## HfW4C5 in R3m
r2SCAN meta-GGA results
K_0: 362 GPa

## Ti7Ni4SiB12 in Pmmm, No. 47
r2SCAN meta-GGA results
K_0: 238 GPa

## CuBeSCl in R3m, No. 160
r2SCAN meta-GGA results
K_0: 77 GPa

## LiGa4PbAs3 in P-43m, No. 215
r2SCAN meta-GGA results
K_0: 54 GPa

## InIrTe in P3m1, No. 156
r²SCAN+rVV10 results
K_0: 59 GPa

## NaScTe2 in R-3m
r2SCAN meta-GGA results
K_0: 35 GPa

## paramontroseite VO2 in Pnma
r2SCAN meta-GGA results
K_0: 89 GPa
measured: VO2 (monoclinic M1, P21/c): bulk modulus 213 GPa (300 K, high-pressure powder XRD)

## Fr4MnCl6 in R-3c, No. 167
r²SCAN+U results
K_0: 14 GPa

## Cu2ZnMn(AsO4)2 in Pmma, No. 51
r²SCAN+U results
K_0: 129 GPa

## CsBaBi in P-62m
r²SCAN+rVV10 results
K_0: 18 GPa

## CdNiO2 in R-3m, No. 166
r2SCAN meta-GGA results
K_0: 178 GPa

## Co2B6O9F3(NO3) in R3, No. 146
r²SCAN+U+rVV10 results
K_0: 67 GPa